LDA+SOC gives ZrPt2SSe5 (space group P3m1) (+2.25% uniaxial strain along [0001], other dimensions held) a calculated band gap of 0.0 eV.

HSE03 gives Pd5Pb7 (space group I4mm) (on the lattice of Pd5Sn7) a calculated band gap of 0.0 eV.

HSE06 gives Sn3Te2I2 (space group C2/m) a calculated band gap of 1.0 eV.

DD-r2SCANH gives In2AlGaP3As (space group Cm) a calculated band gap of 1.9 eV.

LDA predicts that HfRuVN3 (space group Imm2) (on the lattice of HfTiVN3) has a calculated band gap of 0.0 eV.

HSE06+D3 predicts that trigonal selenium (-2.25% biaxial strain in the (10-10) plane, other dimensions held) has a calculated band gap of 2.0 eV. Experimentally, unstrained Se (hexagonal, P3121) has a band gap of 1.74 eV (300 K, direct).

HSE06 predicts that LaPbSbO6 (space group P312) (-1% biaxial strain in the (11-20) plane) has a calculated band gap of 3.7 eV.

HISS+SOC predicts that Pt3Ni3Ge2Si (space group P-62m) has a calculated band gap of 0.0 eV.

PBEsol predicts that Lu2SbO2 (space group I4/mmm) (on the lattice of La2SbO2) has a calculated band gap of 0.0 eV.

WC gives NaMg2InSe4 (space group I-42m) a calculated band gap of 1.9 eV.

AM05 predicts that CdZn5Se6 (space group P-4m2) has a calculated band gap of 1.2 eV. Experiment gives CdZn5Se6 (alloy, F-43m) a band gap of 2.43 eV (295 K, free-exciton photoluminescence).

PBEsol gives Ca4SOF4 (space group C2/m) a calculated band gap of 4.2 eV.

HSE06 predicts that cesium hexafluoroosmate(V) (space group R-3m) (on the lattice of FrOsF6) has a calculated band gap of 3.7 eV.

evGW0@r2SCAN gives SiC (space group P-6m2) (-3% uniaxial strain along [0001]) a calculated band gap of 2.5 eV. As measured, unstrained SiC (6H, P63mc) has a band gap of 2.86 eV (298 K, indirect).

optPBE-vdW predicts that In4BP4Sb (space group R3m) (at 3 GPa) has a calculated band gap of 0.0 eV.

HSE06 predicts that Hf2CSe (space group R3m) has a calculated band gap of 0.0 eV.

LDA predicts that SnSi7 (space group Cm) has a calculated band gap of 0.2 eV.

HSE06 gives half-Heusler TiIrSb (space group F-43m) a calculated band gap of 1.7 eV. In experiments on TiIrSb (F-43m), the optical gap is 2.4 eV (diffuse reflectance).

BEEF-vdW predicts that CaCu2SiP (space group I4mm) has a calculated band gap of 0.0 eV.

GW (G0W0@r2SCAN) gives ZrSiC2 (space group P3m1) (-1.2% biaxial strain in the (0001) plane) a calculated band gap of 1.0 eV.

HSEsol gives MgCd2S3 (space group Cmc21) a calculated band gap of 2.8 eV.

rMS-RPBEl predicts that Cd3ZnS3Te (space group Pm) has a calculated band gap of 1.1 eV.

HSE06 gives CsK3H4 (space group I4/mmm) (+2.4% biaxial strain in the (001) plane, other dimensions held) a calculated band gap of 3.6 eV.

r2SCAN-L gives Hf4AlC2As (space group P-6m2) a calculated band gap of 0.0 eV.